Simulation summary

## CuLa$_2$Ni in Amm2, orthorhombic, constrained to the La$_2$PdCu lattice
r²SCAN results
D(E) averaged from about 0.2 eV below to about 0.2 eV above E$_F$: 0.964 states/eV per atom
mean carrier speed at the Fermi energy: 3.262 10⁵ m/s

## Cu3AlNi2 in P3m1
r²SCAN results
atomic volume: 11.6 Å^3/atom

## BeCl$_5$CsMg in P1, triclinic
r²SCAN results
θ$_D$ from elastic constants: 160.8 K

## hexagonal close-packed zirconium, applied [11$\bar{2}$0]–[0001] shear of +3%
r²SCAN results
λ$_e$-ph: 0.571
conduction-electron mean free path at 300 K: 3.623 nm
experimental value: Zr (hcp, P63/mmc): electron–phonon coupling constant = 0.41 (by McMillan's formula, Coulomb pseudopotential taken as 0.13)

## Ag$_2$Cl$_6$InNa in R3, rhombohedral, biaxial ε$_∥$ = -4.5%, (0001) plane
GGA-PBEsol results
atomic volume: 22.9 Å^3/atom

## NbIrPb in F-43m
PBEsol+DMFT results
long-time d-shell moment in the paramagnet (maximum over sites): 0.038 μB
largest instantaneous d-electron local moment: 1.713 μB

## Nb3Ir in Pm-3n, +0.5% biaxial strain in the (001) plane
MACE-MPA-0 (machine-learned potential) results
atomic volume: 17.5 Å^3/atom
experimental value: unstrained Nb3Ir (Pm-3n): volume = 16.89 Å³/atom (diffraction)

## MgHfIrZn in F-43m, on the lattice of MgTiIrZn
HSE results
remark: without LO-TO splitting
top zone-centre optical mode: 327 1/cm

## Br$_3$ClCsCu$_2$Tl in P1, triclinic, biaxial ε$_∥$ = +2.4%, (001) plane
PET-MAD-S 1.6+D3(BJ) (machine-learned potential) results
atomic volume: 32.9 Å^3/atom

## ruthenium aluminide in P4/mmm, tetragonal
PET-OMAD-S (machine-learned potential) results
atomic volume: 13.2 Å^3/atom
experimental value: RuAl (Pm-3m): volume = 13.39 Å³/atom (diffraction)

## MgGaP in P4/nmm
PBEsol+D3(BJ) results
D(E) averaged from about 0.2 eV below to about 0.2 eV above E$_F$: 0.372 states/eV per atom

## GeSi in P$\bar{6}$m2, hexagonal
PET-OMat-S (machine-learned potential) results
lowest zone-center optical phonon frequency (negative if imaginary): 66.71 1/cm

## Al$_4$S$_2$SeTe in R3m, rhombohedral, under 4 GPa
GW (G₀W₀@r2SCAN) results
calculated minimum direct energy gap: 2.537 eV

## CdHg3Bi4As4 in P3m1
HSE results
calculated bandgap: 0.00 eV

## TaRuCoPt in P2/m
LDA results
calculated bandgap: 0.00 eV

## BaCaFeO$_5$Sr in Imm2, orthorhombic, under 2 GPa
HSE results
atomic volume: 13.7 Å^3/atom

## Cs$_2$GaH$_6$Na in Fm$\bar{3}$m, cubic
PET-MAD-S 1.6+D3(BJ) (machine-learned potential) results
atomic volume: 15.6 Å^3/atom

## TiV2C2 in R-3m
HSE results
calculated bandgap: 0.00 eV

## BBaFO$_3$Zn in P$\bar{6}$, hexagonal
GGA-PBEsol results
atomic volume: 13.4 Å^3/atom
experimental value: volume = 13.59 Å³/atom (diffraction)

## RhCuAl2 in P4/mmm
r²SCAN results
formation enthalpy: -0.69 eV/atom

## HgLaSi in I4$_1$md, tetragonal
PET-OMAD-S (machine-learned potential) results
formation enthalpy: -0.59 eV/atom

## AsLa$_2$Te in R$\bar{3}$m, rhombohedral, biaxial ε$_∥$ = -1%, (11$\bar{2}$0) plane
GGA-PBEsol results
remark: without LO-TO splitting
top zone-centre optical mode: 182 1/cm

## half-Heusler AsIrTi, biaxial ε$_∥$ = +0.5%, (001) plane
r²SCAN results
atomic volume: 17.2 Å^3/atom

## CaRuSc$_2$ in P4/mmm, tetragonal
PET-OMat-S (machine-learned potential) results
bulk modulus: 54 GPa

## Ti6Al2C in Fm-3m
HSE results
magnetic moment per atom: 0.30 μB/atom

## CuPd in R$\bar{3}$m, rhombohedral
RPA@r2SCAN results
formation enthalpy: -0.13 eV/atom
experimental value: CuPd (Pm-3m): formation enthalpy = -25.3 kJ/mol, or -0.131 eV/atom

## Al$_6$As$_5$P in P3m1, trigonal
PET-MAD-S 1.6+D3(BJ) (machine-learned potential) results
formation enthalpy: -0.60 eV/atom

## As$_2$GaSb in R$\bar{3}$m, rhombohedral
SOGGA results
remark: without LO-TO splitting
top zone-centre optical mode: 179 1/cm

## Ca4OS3 in Pmn21
HSE results
lowest zone-center optical phonon frequency (negative if imaginary): 48.46 1/cm

## CdMgO$_3$Zn in P3m1, trigonal
r²SCAN results
formation enthalpy: -1.87 eV/atom

## Cu$_3$KSSe in P3m1, trigonal
GGA-PBEsol results
m$_e$*: 0.35 m₀

## monoclinic barium calcium platinum oxide BaCaPtO3 in C2/m, No. 12
MACE-MPA-0 (machine-learned potential) results
Voigt–Reuss–Hill shear modulus: 45.15 GPa
Young's modulus (Voigt–Reuss–Hill average): 117.5 GPa
polycrystalline Poisson's ratio ν (Hill average): 0.301
v$_L$ (polycrystal): 4.665 km s⁻¹
transverse elastic wave velocity in the polycrystal: 2.490 km s⁻¹
θ$_D$ from elastic constants: 328.7 K